DFT results

crystal  symmetry  system  theory  remark  result  experimental value
hcp Sn  P6_3/mmc, #194  -  DFT-LDA  doubtful  Fermi-surface average of v_F 11.34 10⁵ m/s  -
orthorhombic Pb2SbVO6  Pmm2, #25  ε = +1% along [010], all other strain components zero  GGA-PBEsol  -  ⟨d_NN⟩ 2.040 Å; minimum first-shell distance around O 1.754 Å; largest O–ligand distance in the first coordination shell 2.132 Å  -
LaYSc2O6  Cm  +1.5% uniaxial strain along [100]  r²SCAN  -  direction-averaged hole mass m_h (harmonic mean) 2.243 m0; energy difference ΔE with respect to the unstrained lattice 0.970 meV atom⁻¹; uniaxial stress (tension positive) 1.775 GPa  -
tetragonal NiPtAg2Cu4  P4/mmm, #123  -1.2% biaxial strain parallel to (001)  EAM (force field)  -  energy difference ΔE with respect to the unstrained lattice 0.654 meV atom⁻¹; average in-plane stress (tensile positive) -0.598 GPa  -
Ga2AlN3  I-4m2  -  SevenNet-l3i5 (machine-learned potential)  -  bulk modulus K 178 GPa  -
Cs2PbSe3  C2/m  -  DFT-LDA  -  enthalpy of formation -0.78 eV atom⁻¹  -
HfZr3Si4  Pmm2  on the lattice of HfTi3Si4  GGA-PBE  -  DOS near E_F (about ±0.2 eV) 0.397 states/eV per atom  -
rhombohedral graphite (C)  R-3m  started as R-3m (form 1)  optB88-vdW  -  bulk modulus K 156 GPa  C (cubic, Fd-3m): bulk modulus 442 GPa (298 K)
monoclinic TiC3O8  C2/m, #12  -  HSE  doubtful: the step to a band edge, which was taken from another method's bands, may not hold here  theoretical band-gap energy 0.69 eV  -
wurtzite ZnSe  -  -1% biaxial strain parallel to (0001)  optB88-vdW  -  mean atomic volume 23.8 A^3/atom  unstrained ZnSe (P63mc): volume 22.39 Å³/atom (diffraction)
orthorhombic SiGeO4  Cmmm, #65  in the TiGeO4 lattice  GGA-PBE  without LO-TO splitting  ω_max(Γ) 708 cm⁻¹  -
tetragonal InGaAl2N4  P-42m, #111  -0.5% biaxial strain parallel to (001)  GGA-PBEsol  -  unit-cell edge length a 4.539 Å; c lattice constant 4.573 Å; crystallographic density D_x 5.192 g/cc; ⟨d_NN⟩ 1.942 Å; minimum first-shell distance around Al 1.909 Å; largest Al–ligand distance in the first coordination shell 1.909 Å  -
WMoO6  P4mm  -0.75% biaxial strain in the (001) plane  HSE06@PBE  -  theoretical direct band gap 1.782 eV  -
rhombohedral KBaI3  R-3, #148  -  PET-OMat-S+D3(BJ) (machine-learned potential)  -  wavenumber of the lowest-lying optical phonon at the Brillouin zone centre (negative if imaginary) 23.17 cm⁻¹  -
Y3CF5  P-62m  at 4 GPa  GGA-PBEsol  doubtful  direction-averaged hole mass m_h (harmonic mean) 0.562 m0  -
cubic Rb3In  Fm-3m, #225  at 6 GPa  GGA-PBEsol  -  theoretical band-gap energy 0.00 eV  -
WSeTe  -  sheet, +6% uniaxial strain along a shortest lattice vector  PW91  -  theoretical band-gap energy 0.00 eV  -
HfZr2NbO8  Amm2  on the lattice of HfZr2GeO8  PW91  doubtful  DOS near E_F (about ±0.4 eV) 0.298 states/eV per atom  -
YGaN2  P3m1  -  r²SCAN  -  direction-averaged hole mass m_h (harmonic mean) 3.760 m0  -
Ca2ZnN2  I4/mmm  +1.2% uniaxial strain along [110]  PET-MAD-S 1.6 (machine-learned potential)  -  energy difference ΔE with respect to the unstrained lattice 0.914 meV atom⁻¹; uniaxial stress (tension positive) 1.512 GPa  -
TiO2  P42/nmc  -  r²SCAN  -  mean atomic volume 9.8 A^3/atom  TiO2 (P42/mnm): volume 10.41 Å³/atom (diffraction)
trigonal InGaSeTe  P-3m1, #164  -  MACE-MPA-0+D3(BJ) (machine-learned potential)  -  enthalpy of formation -0.38 eV atom⁻¹  -
Sr2RuNbO6  P4/mmm  +0.8% biaxial strain in the (110) plane  SevenNet-0 (machine-learned potential)  -  energy difference ΔE with respect to the unstrained lattice 1.250 meV atom⁻¹; average in-plane stress (tensile positive) 1.868 GPa  -
CuPt-ordered Ga2PAs  R3m, #160  -  GGA-PBEsol  -  enthalpy of formation -0.35 eV atom⁻¹  -
tetragonal RbScTiO4  I4mm, #107  -  GGA-PBEsol  -  mean atomic volume 14.9 A^3/atom  -
Ti3GeO8  Pm  -1% uniaxial strain along [010]  GGA-PBEsol  -  mean atomic volume 15.8 A^3/atom  -
orthorhombic HfWO5  Pmn2_1, #31  -  DFT-LDA  -  unit-cell edge length a 3.812 Å; b 3.871 Å; c lattice constant 13.13 Å; crystallographic density D_x 7.585 g/cc; ⟨d_NN⟩ 1.885 Å  -
rhombohedral Na2TaNbO6  R3, #146  -  PW91  -  mean atomic volume 12.3 A^3/atom  -
Sn2NBr  -  2D sheet, uniaxially strained in-plane by +1.6%, normal to a shortest lattice vector, remaining dimensions unchanged  HSE06@PBE  -  theoretical band-gap energy 1.12 eV  -
tetragonal NaO  P4_2/mmc, #131  -  MACE-MPA-0 (machine-learned potential)  -  mean atomic volume 17.2 A^3/atom  NaO (P-62m): volume 12.40 Å³/atom (diffraction)
cubic SrHg  Pm-3m, #221  -  GGA-PBE  -  crystallographic density D_x 7.402 g/cc; ⟨d_NN⟩ 3.476 Å; unit-cell edge length a 4.014 Å; mean distance between the mercury site and the 8 closest atoms 3.476 Å  a = 3.93 Å (CsCl type)
tetragonal PbSnO3  P4mm, #99  in the PbTiO3 lattice  GGA-PBEsol  -  wavenumber of the lowest-lying optical phonon at the Brillouin zone centre (negative if imaginary) 54.13 cm⁻¹; average high-frequency dielectric constant 5.886; polarization-averaged long-wavelength refractive index 2.426; optical anisotropy Δn (n_e − n_o) -0.083  -